Simulation summary

Crystal  Symmetry  System  measured  Functional  Result
AlScLa2O6  P4/mmm  -  -  HSE03  computed smallest direct gap 4.121 eV
Zn7Ni2CdO10  P3m1  -  -  PBE+U  ΔEf -1.5 eV atom⁻¹
B2 AuCs  -  -  density = 7.065 g/cm³ (CsCl type), a = 4.258 Å (293 K, diffraction)  DFT-r2SCAN  crystallographic density Dx 6.988 g/cc; average distance from each atom to its closest neighbor 3.706 Å; a 4.280 Å; mean bond length between the Au site and its 8 nearest neighbours 3.706 Å
GaInPAs  Pmn21  +1% biaxial strain in the (001) plane  -  DFT-PBE  V/N 25 Å^3/atom